Calculated properties

C₁₀F₂₂ [P1̄] / rVV10 / electron effective mass m* 2.38 m_0
V-Ir-Co-Ni compound VIrCoNi [Pmmm] / GGA-PBEsol / lowest ω_opt(Γ) (< 0 if imaginary) 150.2 cm⁻¹
Rb₂MgCaF₆ (rubidium magnesium calcium fluoride) [Fm3̄m] / r²SCAN / GH 38.60 GPa / VRH Young's modulus 97.09 GPa / elastic stiffness c11 132.7 GPa / elastic stiffness c12 33.75 GPa / elastic stiffness c44 32.69 GPa
Ba3Ga3Si2SbO14 [P321] / MACE-MPA-0+D3(BJ) (machine-learned potential) / lowest ω_opt(Γ) (< 0 if imaginary) 75.70 cm⁻¹
Zr3NiO [Cmcm], +0.5% uniaxial strain along [100] / PET-MAD-S 1.6 (machine-learned potential) / energy relative to the unstrained structure 0.211 meV/atom / applied uniaxial stress (σ > 0 for tension) 0.860 GPa
CoCu4Al5 [C2/m] / GGA-PBEsol (remark: without LO-TO splitting) / highest optical phonon frequency at Γ 384 cm⁻¹
Fe5Al6 [Immm], -1% biaxial strain in the (010) plane / r²SCAN / magnetic moment per atom 0.68 μB per atom
Pd2TeSeO6 [Cm], +2% uniaxial strain along [010], other dimensions held / PBE0 / computed direct band gap 3.463 eV
CaZnSi (calcium zinc silicide) [P6₃/mmc], -0.75% biaxial strain in the (0001) plane / r²SCAN / mean atomic volume 20.9 Å3/atom
Mn-Fe-Ga compound Mn₂FeGa [F4̄3m] / PBEsol+SOC (remark: doubtful) / magnetic moment per atom 0.27 μB per atom [observed: Mn2FeGa (tetragonal Heusler (D0_22-type), I4/mmm): saturation moment per atom 0.1775 μB (5 K, magnetometry)]
LiH₃N₃C₃S₃Cl [R3m] / DFT-LDA / mean atomic volume 14.9 Å3/atom
Ba₃ZnN₂O [P4/mmm] / r²SCAN / electron effective mass m* 0.56 m_0
AmP [Fm-3m] / MS-B86bl / magnetic moment per atom 3.00 μB per atom
V-Pd-In compound VPd₆In [P4/mmm], at 2.5 GPa / rVV10 / density of states within about 0.2 eV of the Fermi energy 0.595 states/eV per atom / spin polarization around the Fermi energy 45.19 % / maximum atom-resolved spin moment 0.631 μ_B
SrCu₄Ge₃ (strontium copper germanide) [P4/mmm], on the lattice of SrAg4Ge3 / HSE / K0 28 GPa
Ag4SeF2 [P21/m] / MS-B86bl / density of states within about 0.4 eV of the Fermi energy 0.199 states/eV per atom
Ba₂PbZr₃O₉ (barium lead zirconium oxide) [C2] / r²SCAN / shortest bond length from Zr to its first coordination sphere 2.047 Å / distance from zirconium to the furthest atom in its first coordination sphere 2.169 Å
CSe₂ [Cmce] / r²SCAN (remark: doubtful: it includes the strain energy of another functional's geometry) / E − E(P42/mnm) -15.49 meV/atom
PbCdSn₂Se₄ (lead cadmium tin selenide) [P2/m] / PET-OMAD-S (machine-learned potential) / ΔHf -0.46 eV per atom
Hf-Ti-Sn-Al compound HfTiSn₄Al₆ [I4̄2m] / PET-MAD-S 1.6 (machine-learned potential) / ΔHf -0.13 eV per atom
ordered Zr₀.₅Ti₂.₅C₂ [P3m1] / r²SCAN / density of states within about 0.2 eV of the Fermi energy 0.295 states/eV per atom
C₆H₄F₈N₂O₆ [P1̄], at 2 GPa / HSE06+D3 / computed band gap Eg 6.24 eV
Rb2BaCd2Se4 [C2/m] / GGA-PBEsol / K0 19 GPa
HfTiPd2Ni2Al2 [Pmn21] / vdW-DF2 / density of states within about 0.4 eV of the Fermi energy 0.687 states/eV per atom
SrPb₂Te₃ (strontium lead telluride) [P3̄m1], on the lattice of SrSn2Te3 / GGA-PBEsol / elastic stiffness c13 41.65 GPa / elastic stiffness c33 69.92 GPa / elastic stiffness c44 45.53 GPa / Poisson's ratio (Voigt–Reuss–Hill average) 0.281 / isotropic aggregate VP 3.364 km s⁻¹ / transverse elastic wave velocity in the polycrystal 1.856 km s⁻¹
Pd-Ni compound Pd₇Ni₃ [C2/m] / DFT-LDA / density of states within about 0.2 eV of the Fermi energy 1.727 states/eV per atom / spin polarization around the Fermi energy -62.30 % / maximum atom-resolved spin moment 0.850 μ_B
SrAgAuSiTe3Se [P1] / DFT-LDA / computed band gap Eg 0.57 eV
Pb5MgSe3Te3 [P3m1] / GGA-PBEsol / mean atomic volume 29.3 Å3/atom
KMnBr₆ (potassium manganese bromide) [R3̄], on the lattice of KReBr6 / GGA-PBEsol / density of states within about 0.2 eV of the Fermi energy 0.928 states/eV per atom / spin polarization around the Fermi energy -4.98 % / maximum atom-resolved spin moment 2.907 μ_B
GeBiSbTe₄, nanosheet, +3.6% biaxial strain in its plane / HSE / computed band gap Eg 0.33 eV
Co-Pt compound Co₃Pt₂ [P3̄m1], +0.75% biaxial strain in the (0001) plane / MACE-MPA-0 (machine-learned potential) / mean atomic volume 13.3 Å3/atom
Fe-Pd-Cu compound FePdCu₂ [I4̄m2], spins 120° spiral / r²SCAN / density of states within about 0.4 eV of the Fermi energy 0.623 states/eV per atom / maximum atom-resolved spin moment 3.314 μ_B / energy referenced to the calculation started from parallel spins 67.91 meV per Fe atom